In the lab, unstrained MoSi2 (I4/mmm) shows a volume of 13.42 Å³/atom (diffraction). β-MoSi2 (space group P6222) (+2.4% biaxial strain in the (10-10) plane) was studied in DFT (PBEsol), where its volume equals 14 Å3/atom.
Within BEEF-vdW, Zn4InGaO7 (space group P63/mmc) (+2.4% biaxial strain in the (0001) plane) is found to have a volume of 13 Å3/atom.